YReRh2Si2 [Cmmm] was studied in PET-OMat-S (machine-learned potential), where its lowest zone-centre optic mode frequency (negative when imaginary) equals 68.82 cm-1. NiFe<sub>4</sub> [R-3m] was studied in SevenNet-0 (machine-learned potential), where its Voigt–Reuss–Hill shear modulus equals 65.09 GPa, its Young's modulus (Voigt–Reuss–Hill average) equals 171.5 GPa, its elastic tensor component C<sub>11</sub> equals 275.8 GPa, its elastic tensor component C<sub>12</sub> equals 108.9 GPa, its elastic tensor component C<sub>13</sub> equals 68.85 GPa and its elastic tensor component C<sub>33</sub> equals 364.7 GPa. Within vdW-DF-cx, SnGeSeTe [R3m] (remark: doubtful: it includes the strain energy of another functional's geometry) is found to have a formation energy of -0.3 eV atom⁻¹. Within PET-OMAD-S (machine-learned potential), ZnCu<sub>6</sub>Ge [P-6m2] (+1% uniaxial strain along [0001]) is found to have an atomic volume of 12 Å^3/atom. InLaLi<sub>2</sub> [Fm-3m] (on the lattice of Li2MgIn) was studied in DFT (PBEsol), where its near-Fermi-level density of states (DOS, window half-width ≈ 0.2 eV) equals 0.222 states/eV per atom, its average v<sub>F</sub> equals 3.813 10⁵ m/s, its direction-averaged Drude plasma frequency equals 2.098 eV and its direction-averaged ρλ equals 49.45 10⁻¹⁶ Ω m². Re<sub>3</sub>WSe<sub>2</sub>Te<sub>6</sub> [P3m1] was studied in WC, where its magnetic moment per atom equals 0.1 μB per atom. Within DFT (PBEsol), GaZn<sub>2</sub>AgO<sub>4</sub> [P2/m] (+2.4% uniaxial strain along [001]) is found to have a calculated energy gap of 0.6 eV. CuRu [P4/mmm] was studied in MACE-MPA-0 (machine-learned potential), where its bulk elastic modulus equals 204 GPa. TaAlO<sub>4</sub> [P-4m2] (at 4.5 GPa) was studied in RPBE, where its atomic volume equals 10 Å^3/atom. Experiment gives TaAlO4 (C2/m) at ambient pressure a volume of 11.73 Å³/atom (diffraction). GaSc<sub>4</sub>Y<sub>2</sub>N<sub>7</sub> [R3m] was studied in LAK, where its average electron effective mass equals 0.34 m₀. YTaO4 [P-4m2] was studied in r2SCAN meta-GGA, where its formation energy equals -3.4 eV atom⁻¹. Experimentally, YTaO4 (M' monoclinic, P2/c) has a formation enthalpy of -2067 kJ/mol (powder, 298 K, oxide melt solution calorimetry with literature oxide enthalpies). Ti3Nb3Al2C4 [P3m1] was studied in WC, where its near-Fermi-level density of states (DOS, window half-width ≈ 0.4 eV) equals 0.359 states/eV per atom.